First-principles data

AuGeSb in P213, on the lattice of AuSnSb; HSE06; lowest optical phonon frequency at Γ (imaginary shown as negative): 47.35 1/cm
quicklime, +1.6% equibiaxial strain in (111), other strain components zero; HSE06; computed electronic band gap: 5.22 eV; vs observed: unstrained CaO (NaCl type, Fm-3m): band gap = 7.0 eV (approximate value)
Sc2InN3 in P-3m1, P = 4 GPa; r2SCAN (remark: without LO-TO splitting); maximum zone-center phonon frequency (no LO-TO splitting): 646 1/cm
VW in Fd-3m, (2+2) SL; PBEsol; room-temperature resistivity: 7.5 micro-ohm cm
InSnO2 in R-3m; r2SCAN; E_f: -1.40 eV per atom
Sc2PbZrO6 in R3; PBEsol; lowest optical phonon frequency at Γ (imaginary shown as negative): 85.06 1/cm; average electronic part of the relative permittivity: 5.573; direction-averaged n(0): 2.361; Δn (n_e − n_o): -0.070
Al2B5N6P in R3m; rev-vdW-DF2; electronic density of states near the Fermi level (within about 0.4 eV): 0.037 states/eV per atom
monoclinic H2CdO2, +2% biaxial strain parallel to (001); BEEF-vdW; mean atomic volume: 11.0 Å³ per atom; vs observed: unstrained H2CdO2 (Cm): volume = 9.85 Å³/atom (diffraction)
full-Heusler Ba2AuSb; PET-OMat-S (machine-learned potential); mean atomic volume: 36.2 Å³ per atom
RuPdAl2 in P4/mmm; vdW-DF3-opt2; electronic density of states near the Fermi level (within about 0.4 eV): 0.273 states/eV per atom
AlB2N3 in P3m1, P = 2.5 GPa; r2SCAN; volumetric strain: -0.832 %
Cs5F4Br in C2/m; r2SCAN; E_f: -2.67 eV per atom
GaAl3Sb2As2 in Pmm2; r2SCAN+D4; electron effective mass m*: 0.14 m_0
Mg4SnSe2Te3 in R3m; PBEsol (remark: without LO-TO splitting); maximum zone-center phonon frequency (no LO-TO splitting): 287 1/cm
ZrSi4C5 in I-4; RPA@r2SCAN; E_f: -0.16 eV per atom
CsGaSbH in P3m1; r2SCAN; mean atomic volume: 28.6 Å³ per atom
CdZnTe2 in Pmm2, +2% biaxial strain in the (001) plane; GW (G0W0 from r2SCAN); computed minimum vertical band gap: 1.801 eV
WMoO6 in R3m, -1% uniaxial strain along [0001]; PET-MAD-S 1.6 (machine-learned potential); mean atomic volume: 14.1 Å³ per atom
MgIn2GeN4 in I-42m, -1.5% equibiaxial strain in (100), other strain components zero; PET-OMAD-S (machine-learned potential) (remark: without LO-TO splitting); maximum zone-center phonon frequency (no LO-TO splitting): 693 1/cm
Na4OBrI in I4mm; TPSS (remark: doubtful: it includes the strain energy of another functional's geometry); E_f: -1.43 eV per atom
AlB4N5 in I-4m2, +2% axial strain along [110] at fixed cross-section; PBEsol; computed minimum vertical band gap: 3.440 eV
platinum ditelluride in P-3m1, applied [1-100]–[11-20] shear of +1.5%; PBEsol; lowest optical phonon frequency at Γ (imaginary shown as negative): 102.4 1/cm
Sn2Si2CGe3 in Amm2, -3% uniaxial strain along [001]; r2SCAN; maximum first-shell bond length around germanium: 2.580 Å; avg. transverse strain ε_T: 0.950 %
Ba2Sb2S5 in P21/c; PBEsol; hole conductivity effective mass (directional harmonic mean): 0.755 m_0; G_Hill: 16.39 GPa; Hill Young's modulus E_H: 41.20 GPa; isotropic Poisson ratio (VRH): 0.257; longitudinal sound speed in the polycrystalline material: 3.309 km s⁻¹
BaCdIn3 in I-4m2, +2% uniaxial strain along [100], other dimensions held; HSE06; computed electronic band gap: 0.00 eV
GeSi10C in P3m1, -2% biaxial strain parallel to (0001); SOGGA; mean atomic volume: 17.9 Å³ per atom
MgLi2SnTe4 in I-4; HSE06; computed electronic band gap: 2.03 eV
Ti5Pd in Cmmm, +3% axial strain along [100] at fixed cross-section; r2SCAN; average distance from each atom to its closest neighbor: 2.754 Å; minimum distance from Pd to its nearest neighbors: 2.712 Å; maximum first-shell bond length around palladium: 2.790 Å
InMnGaF6 in P312, +1.5% biaxial strain parallel to (0001); AM05; largest on-site spin moment: 4.613 μ_B; ΔE vs. the undeformed cell: 2.198 meV per atom; mean in-plane stress (negative in compression): 1.375 GPa
LaTi2GaC in P4/mmm; r2SCAN+SOC (remark: doubtful: the cells may be in different spin or electronic states, so their differences needn't come from the stated change); electronic density of states near the Fermi level (within about 0.2 eV): 0.674 states/eV per atom
CaMn2As2 in P-3m1, +3% biaxial strain parallel to (0001); r2SCAN (remark: not the ground state); magnetization M: 1.98 Bohr magnetons per atom
HfTi2O6 in C2; HSE06; computed electronic band gap: 4.21 eV